Computed values

With HSE06, we obtain for ZnSc2SnO6 (zinc scandium tin oxide) (R3, rhombohedral) (in the ZnIn2SnO6 lattice) a calculated energy band gap of 4.65 eV.
Calculations on InMnVBr6 (indium manganese vanadium bromide) (P312, trigonal) with mBEEF yield a calculated energy band gap of 0.00 eV.
With SG4, we obtain for Cu2ZnSnSe2Te2 (P1, triclinic) (P1 configuration, 50% heteroatomic pairs) a calculated energy band gap of 0.00 eV.
Calculations on NOF (P2_12_12_1, orthorhombic) with DSH yield a calculated energy band gap of 7.06 eV.
Calculations on SmFeGe (samarium iron germanide) (P4/nmm, tetragonal) with PBEsol+DMFT (remark: 4f levels left out) yield a calculated energy band gap of 0.00 eV.
Calculations on Rh6PdCu intermetallic (C2/m, monoclinic) with HSE06 yield a calculated energy band gap of 0.00 eV.
Calculations on Al3N2Sb (Immm, orthorhombic) with SCAN yield a calculated energy band gap of 0.00 eV.
Calculations on Mn2ZrCSi (Cmcm, orthorhombic) (ferromagnetic (100) sheets with alternating magnetization) with r2SCAN yield a calculated energy band gap of 0.00 eV.
With HSEsol, we obtain for C18H4Br4N4S4 (P-1, triclinic) (pressure: 2 GPa) a calculated energy band gap of 1.89 eV.
With GW (G0W0@r2SCAN), we obtain for Ca3V2O8 (C2/m) (-1.5% uniaxial strain along [010]) a calculated energy band gap of 5.82 eV. As measured, unstrained Ca3V2O8 (R3c) has an optical gap of 3.55 eV (powder, UV-vis diffuse reflectance onset).
With HSEsol, we obtain for TeI4 (I4_1/amd, tetragonal) (biaxial ε_∥ = +2.4%, (001) plane) (remark: doubtful: the step to a band edge, which was taken from another method's bands, may not hold here) a calculated energy band gap of 2.57 eV.
With MS2, we obtain for Ca2SnBiO6 (calcium tin bismuth oxide) (R3, rhombohedral) a calculated energy band gap of 0.00 eV.
Calculations on Sr3CaAu6Ag2 intermetallic (F222, orthorhombic) (pressure: 2 GPa) with PBEsol yield a calculated energy band gap of 0.00 eV.
Calculations on Nb2Fe2In (P4/mbm) with TM yield a calculated energy band gap of 0.00 eV.
With HSE06, we obtain for MnGaSbS (R3m, rhombohedral) (remark: not the ground state) a calculated energy band gap of 0.93 eV.
With BEEF-vdW, we obtain for ZrWCrC (zirconium tungsten chromium carbide) (P-6m2, hexagonal) (in the ZrTaCrC lattice) a calculated energy band gap of 0.00 eV.
With r2SCAN+rVV10, we obtain for Ga5N4Sb (R3m, rhombohedral) (biaxial ε_∥ = +1%, (0001) plane) a calculated energy band gap of 0.00 eV.
Calculations on scotlandite (PbSO3) (strained +3.6% in shear between [010] and [100]) with HSE06@PBE yield a calculated energy band gap of 4.35 eV.
With HISS, we obtain for Mn6Te5S (R3, rhombohedral) (ε_[11-20] = +0.8%, uniaxial) a calculated energy band gap of 1.97 eV.
Calculations on Pt5LiAg2 (I4/mmm) (+3% biaxial strain in the (001) plane) with vdW-DF3-opt2 yield a calculated energy band gap of 0.00 eV.
With PBEsol, we obtain for Li6UO6 (R-3m) a calculated energy band gap of 2.21 eV.
Calculations on Kr (Fm-3m, cubic) with r2SCAN+D4 yield a calculated energy band gap of 8.04 eV. As measured, Kr (solid, Fm-3m) has a band gap of 11.62 eV (4.2 K, exciton absorption series limit).
Calculations on MgCdZn2S4 (I-42m) (+2.25% biaxial strain in the (001) plane) with r2SCANh yield a calculated energy band gap of 3.07 eV.
Calculations on Ti2Ni4CdGa intermetallic (P4/mmm, tetragonal) with HSEsol yield a calculated energy band gap of 0.00 eV.
Calculations on Pb2SnSiSb4 (I-4, tetragonal) (pressure: 4.5 GPa) with r2SCAN yield a calculated energy band gap of 0.00 eV.
Calculations on RbGaHf2O6 (rubidium gallium hafnium oxide) (P4/mmm, tetragonal) with HSE06@PBE yield a calculated energy band gap of 3.32 eV.
With r2SCAN, we obtain for Sr2AlNbO6 (strontium aluminum niobium oxide) (C2/m, monoclinic) (in the Sr2TiNbO6 lattice) a calculated energy band gap of 3.45 eV.
Calculations on La4ZnNi3O10 (P-1) with r2SCAN yield a calculated energy band gap of 0.59 eV.
Calculations on Ti2Co2Ag intermetallic (P4/mbm, tetragonal) with r2SCAN yield a calculated energy band gap of 0.00 eV.
Calculations on C14H10Br2 (P2_1/c, monoclinic) (pressure: 1 GPa) with rVV10 yield a calculated energy band gap of 3.10 eV.
Calculations on HgCN2 (P21/c) (at 8 GPa) with HSE06 yield a calculated energy band gap of 2.77 eV.
With HISS+SOC, we obtain for Ir4AgCu (Amm2) (+2.4% uniaxial strain along [010]) a calculated energy band gap of 0.00 eV.